Calculated properties

compound	space group	system	experimental value	method	remark	result
BiSb	R3m	(11$\bar{2}$0) surface plane, 4.4 Å thick	-	PET-MAD-S 1.6+D3(BJ) (machine-learned potential)	-	surface energy per unit area 0.38 J/m2
Ga$_{4}$Se$_{3}$S	P3m1	I$_\text{Se}$ (site 2 of 3), 1-in-12 replacement	-	PBE+D3	-	computed gap between the highest occupied and lowest unoccupied levels 0.000 eV
W$_{2}$ZnMgO$_{8}$	P2	F$_\text{O}$ (site 3 of 4), 1-in-16 replacement	-	HSE06@PBE	-	computed widest band gap in the vicinity of the Fermi level 3.423 eV; computed gap between the highest occupied and lowest unoccupied levels 1.410 eV; total spin moment per cell 1 Bohr magnetons; maximum local spin moment 0.612 Bohr magnetons
MoNiSi	F-43m	-	-	PBE+rVV10L	-	N(E) within ~0.2 eV of E$_{F}$ 0.916 states/eV per atom; average band velocity magnitude at E$_{F}$ 2.021 10⁵ m/s; spin polarization near the Fermi level 24.86 %; maximum local spin moment 1.148 Bohr magnetons
TaHfC$_{2}$	P4/mmm	N$_\text{C}$ (next to 2 Hf and 4 Ta), x_N = 6.25%	-	r2SCAN	-	N(E) within ~0.4 eV of E$_{F}$ 0.230 states/eV per atom
MoP	P63/mmc	(10-10) surface, 5.5 Å film	-	PBEsol	-	E$_{vac}$ − E$_{F}$ 4.81 eV
GeCrTe$_{3}$	R$\bar{3}$	neutral Cr$_\text{i}$, 30 atoms per supercell	-	rev-vdW-DF2	doubtful: a reported test of magnetic order or of stability may not show what is said of it	largest displacement magnitude among host-lattice atoms 0.963 angstrom
NbHf$_{3}$N$_{4}$	C2/m	-	-	rVV10	-	N(E) within ~0.2 eV of E$_{F}$ 0.329 states/eV per atom
GeSi$_{2}$C$_{2}$Sn	I$\bar{4}$m2	neutral V$_\text{Sn}$, 30-site supercell, all Δμ = 0 relative to the elemental phases	-	r2SCAN	-	formation enthalpy 3.21 eV
In2Al5	C2/m	(100) surface, 4.5 Å film	-	PBEsol	doubtful: it includes the strain energy of another functional's geometry	surface energy per unit area 0.93 J/m2
MoTaC$_{2}$	P$\bar{6}$m2	neutral V$_\text{Mo}$, 36-site supercell, all Δμ = 0 relative to the elemental phases	-	PET-OMAD-S (machine-learned potential)	-	formation enthalpy 6.38 eV
Fe3Co3NiPd2	P31m	(10-10) surface, 3.8 Å film	-	PBEsol	doubtful	net spin moment 1.72 μ_B/atom
Al$_{2}$CuAg	P4mm	(1 1 0) surface plane, 4.0 Å thick	-	PBE+D3	doubtful	N(E) within ~0.2 eV of E$_{F}$ 0.377 states/eV per atom
alpha-Bi$_{2}$O$_{3}$	P2$_{1}$/c	(0 1 0) surface plane, 4.0 Å thick	-	HSE06@PBE	-	electron affinity χ 1.92 eV
AlNb$_{2}$C MAX phase	P6$_{3}$/mmc	neutral V$_\text{Nb}$, 32 atoms per supercell	-	MS2	-	N(E) within ~0.4 eV of E$_{F}$ 0.376 states/eV per atom
InSc$_{2}$N$_{3}$	-	(001) film, thickness ≈ 10 Å, indexed as {110} in the underlying cubic cell, Y substituted for the outermost Sc	-	revPBE	-	ionization energy 2.34 eV
Mg$_{2}$SiSe$_{6}$S	R3	sheet, 1-layer slab	-	HSE06	-	computed band gap E$_{g}$ 1.70 eV
CsLaS2	R-3m	neutral La vacancy, under +2% of biaxial strain in the (0001) plane (on the ordered crystal's own axes), 28-atom cell, from the pure elements	-	r2SCAN	doubtful: it includes the strain energy of another functional's geometry	formation enthalpy 10.97 eV
Ga$_{3}$AsSb$_{2}$	P3m1	-	-	PBEsol	doubtful	N(E) within ~0.2 eV of E$_{F}$ 0.030 states/eV per atom
Al$_{6}$As$_{5}$P	P31m	-	-	r2SCAN+D3(BJ)-ATM	-	formation energy -0.62 eV per atom
monoclinic InSe	C2/m	sheet, 2 layers	-	PBEsol+D3	-	ionization energy 5.49 eV
NbAlAs$_{2}$Br$_{2}$	Pm	sheet, 2-layer-thick film	-	PBE+D3(BJ)	-	cleaving energy 0.38 J/m2
SnSiGeO$_{6}$	P1	-	-	SevenNet-l3i5 (machine-learned potential)	-	arithmetic mean of the Voigt and Reuss shear moduli 19.87 GPa; Young's modulus E in the Hill approximation 48.83 GPa; maximum phonon frequency at Γ (simulation cell) 959.0 1/cm; mixing energy relative to SnGe$_{2}$O$_{6}$ and SnSi$_{2}$O$_{6}$ in the C2 structure 4.929 meV atom⁻¹; Poisson's ratio from the Hill-averaged bulk and shear moduli 0.229; polycrystalline longitudinal sound velocity 3.835 km/s
Cu	-	(0 0 1) surface plane, 3.6 Å thick	-	r2SCAN+D3(BJ)	-	N(E) within ~0.2 eV of E$_{F}$ 0.321 states/eV per atom
fcc Co	-	(0 0 1) surface plane, 3.5 Å thick	-	WC	-	N(E) within ~0.2 eV of E$_{F}$ 1.241 states/eV per atom; spin polarization near the Fermi level -73.94 %; maximum local spin moment 1.802 Bohr magnetons
SnGeSe$_{2}$	P2$_{1}$/m	sheet, 1-layer slab	-	rev-vdW-DF2	-	ionization energy 4.93 eV
HfGe$_{3}$Si$_{4}$O$_{16}$	P1	-	-	PBEsol	-	mean interatomic distance between germanium and its 4 nearest neighbouring atoms 1.751 angstrom
ZnTe	P6$_{3}$mc	-	ZnTe (F-43m): volume = 28.22 Å³/atom (diffraction)	bond-order (force field)	-	volume 27.4 A^3/atom
NaKSe	F$\bar{4}$3m	-	-	SevenNet-l3i5+D3(BJ) (machine-learned potential)	-	compression modulus 21 GPa
ReWO$_{6}$	P4/mbm	vanadium substituting for W, 1-in-4 replacement	-	PBEsol	-	N(E) within ~0.4 eV of E$_{F}$ 0.144 states/eV per atom
TaAsP	C2/m	-	-	r2SCAN	-	N(E) within ~0.2 eV of E$_{F}$ 0.084 states/eV per atom
Nb$_{3}$V$_{2}$TaN$_{6}$	P$\bar{6}$2m	(10$\bar{1}$0) surface plane, 8.7 Å thick	-	MS2	-	E$_{vac}$ − E$_{F}$ 4.20 eV